First-principles data

When trigonal EuGeN2 (space group P3m1, No. 156) (-1.2% uniaxial strain parallel to [1-100]) is calculated with PBEsol, the calculated VBM–CBM gap is 0.0 eV.
When a sheet of FeCl3 is calculated with revTPSS, the calculated VBM–CBM gap is 1.0 eV.
When NaCl-type AgI (under biaxial strain of -0.8% in the (001) plane) is calculated with PBE+D3, the calculated VBM–CBM gap is 0.7 eV. Experiment gives unstrained AgI (P63mc) a band gap of 2.8 eV.
When a two-dimensional structure of GeSe (ε_biax = +1.5% in plane) is calculated with PBEsol, the calculated VBM–CBM gap is 1.0 eV.
When SiC (space group Pmm2) (+4.5% biaxial strain in the (100) plane, other dimensions held) is calculated with GFN1-xTB (tight binding), the calculated VBM–CBM gap is 0.0 eV. In experiments on unstrained SiC (6H, P63mc), the band gap is 3.02 eV.
When cubic InN is calculated with HSEsol, the calculated VBM–CBM gap is 0.5 eV. When it is measured, the band gap is 0.61 eV (zincblende, direct).
When tetragonal SrSnPb2 (space group P4/mmm, No. 123) is calculated with PBE+D3(BJ), the calculated VBM–CBM gap is 0.0 eV.
We ran PBE0@PBE on rhombohedral AlB5N6 (space group R32, No. 155) (under biaxial strain of -2% in the (0001) plane) and found that its calculated VBM–CBM gap is 6.0 eV.
We ran PBEsol on cubic Ni3Si (space group Fm-3m, No. 225) and found that its calculated VBM–CBM gap is 0.0 eV. When Ni3Si (Pm-3m) is measured, the band gap is 0 eV (metallic, no gap).
When cubic Fe3AlSi (space group Pm-3m, No. 221) is calculated with PBEsol, the calculated VBM–CBM gap is 0.0 eV.
When ilmenite-type LiNbO3 (space group R-3) is calculated with PBE, the calculated VBM–CBM gap is 4.0 eV. Measurements on LiNbO3 (trigonal, R3c) find a band gap of 4.2 eV (single crystal).
We ran PBEsol on orthorhombic Ti2HfVSi8 (space group C222, No. 21) and found that its calculated VBM–CBM gap is 0.0 eV.
We ran HSE06 on trigonal CdPbTe2 (space group P3m1, No. 156) and found that its calculated VBM–CBM gap is 1.1 eV.
When monoclinic In5AlP4As2 (space group Cm, No. 8) is calculated with r2SCAN, the calculated VBM–CBM gap is 1.1 eV.
When hexagonal Pd2TeSe (space group P-6m2, No. 187) (in the Cu2TeSe lattice) is calculated with PBEsol, the calculated VBM–CBM gap is 0.0 eV.
We ran GW (G₀W₀@PBE) on ilmenite-type MgTiO3 and found that its calculated VBM–CBM gap is 5.6 eV. In experiments on it, the band gap is 3.7 eV (298 K).